[OFR2] Ca₂ZnNi₂ (Immm, orthorhombic), +1.6% biaxial strain in the (100) plane: density of states within about 0.2 eV of the Fermi energy = 0.518 states/eV per atom, E(ε) − E(0) = 2.124 meV per atom, average in-plane stress (σxx + σyy)/2 (tensile > 0) = 1.316 GPa
[r²SCAN] orthorhombic LaScO3 (Pnma): calculated band gap = 4.50 eV [experimental value: band gap = 6.0 eV (onset of optical conductivity)]
[r2SCAN+rVV10] Rh₂Fe₃ (I4/mmm, tetragonal): calculated band gap = 0.00 eV
[MACE-MPA-0 (machine-learned potential)] HfB (P2₁/m, monoclinic): volume per atom = 12.7 Å³/atom
[r²SCAN] TaWNb2P4 (Fmm2): density of states within about 0.2 eV of the Fermi energy = 0.305 states/eV per atom
[r²SCAN] Ga₂AlP₂Sb (I-4m2, tetragonal), at 4.5 GPa: calculated minimum direct energy gap = 0.890 eV
[r2SCANh] ordered ZnSnP₀.₅As₁.₅ (C2, monoclinic): calculated band gap = 1.05 eV
[HSE06] ordered Cu₂Sn₀.₅Si₀.₅S₃ (Cm, monoclinic) (remark: doubtful): orientationally averaged effective hole mass (harmonic average) = 0.867 m₀
[HSE06+D3(BJ)] BiAsSe₃ (R3m, rhombohedral): calculated band gap = 0.55 eV
[PBEsol] Fr2Se3 (Cmc21): Debye temperature ΘD from the average sound velocity = 101.3 K
[MACE-MPA-0 (machine-learned potential)] AuNi₃ (Pm-3m, cubic): modulus of rigidity (Hill average) = 75.77 GPa, E_Hill = 198.4 GPa, elastic modulus C11 = 234.2 GPa, elastic modulus C12 = 142.8 GPa, elastic modulus C44 = 106.3 GPa, Poisson's ratio (Hill) = 0.309
[PBEsol] GdSnAl₃ (I4mm, tetragonal): volume per atom = 21.5 Å³/atom
[r²SCAN] CoCuAg8 (Cmmm) (remark: not the ground state): lowest ω_opt(Γ) (< 0 if imaginary) = 67.49 1/cm
[PBEsol] V₂Ag₃ (I4/mmm, tetragonal): lowest ω_opt(Γ) (< 0 if imaginary) = 74.13 1/cm
[HSE06] LaSc2Ga2 (I4/mmm): bulk modulus = 66 GPa
[PET-OMat-S (machine-learned potential)] TeO₂ (C2, monoclinic): volume per atom = 16.6 Å³/atom [experimental value: TeO2 (P41212): volume = 14.70 Å³/atom (diffraction)]
[HSE06] MgIn₂SnAs₄ (I-42m, tetragonal), +1% biaxial strain in the (001) plane: strain component in the direction normal to (001) = -1.117 %
[PBEsol] Li₃Zn (P6₃/mmc, hexagonal): intrinsic resistivity at 300 K = 17.1 μΩ-cm
[r²SCAN] BaCaSi (Pnma, orthorhombic): formation energy = -0.53 eV/atom
[r²SCAN] Zn2AlNO2 (Cmc21): lowest ω_opt(Γ) (< 0 if imaginary) = 116.6 1/cm, average ε∞ = 4.125, long-wavelength refractive index n∞ averaged over polarisation directions = 2.031
[r²SCAN] δ-TaNO, -1.5% biaxial strain in the (001) plane (remark: without LO-TO splitting): ω_max(Γ) = 790 1/cm [experimental value: unstrained TaNO (P21/c): highest zone-centre phonon = 835 cm⁻¹ (powder, Raman at ambient conditions)]
[rVV10] HfS₃ (P2₁/m, monoclinic), +3.6% shear strain between [100] and [010] (remark: without LO-TO splitting): ω_max(Γ) = 491 1/cm [experimental value: unstrained HfS3 (ZrSe3 type, P21/m): highest zone-centre phonon = 525 cm⁻¹ (Bu mode, S-S pair stretch, infrared transmission)]
[TM] SrBe2PAs (I4mm): conduction-band effective mass = 0.61 m₀
[PBEsol] B₂Ga₄As₃Sb₃ (P3m1, trigonal): bulk modulus = 67 GPa
[r²SCAN] MgHfO₃ (R-3, rhombohedral): calculated band gap = 5.62 eV
[HSE06] tetragonal scheelite BiVO₄, -1% uniaxial strain along [001]: calculated band gap = 3.26 eV
[PBEsol+SOC] hexagonal diamond Sn (P63/mmc): density of states within about 0.2 eV of the Fermi energy = 0.072 states/eV per atom
[PBEsol] LaIrAs (I4₁md, tetragonal): lowest ω_opt(Γ) (< 0 if imaginary) = 61.65 1/cm
[PBEsol] LiInS₂ (R3m, rhombohedral): Debye temperature ΘD from the average sound velocity = 245.7 K
[LDA] ordered ZnS₀.₅Se₀.₂₅Te₀.₂₅ (Cm, monoclinic): calculated minimum direct energy gap = 0.861 eV
[HISS] CoNi₃Al₂ (P2/m, monoclinic) (remark: doubtful: it relaxed to a cell whose proportions differ from the given one's by over 8%): calculated band gap = 0.00 eV
[PET-OMAD-S (machine-learned potential)] ordered Mg₀.₄Zn₀.₆S₀.₄Se₀.₆ (R3m, rhombohedral): formation energy = -0.94 eV/atom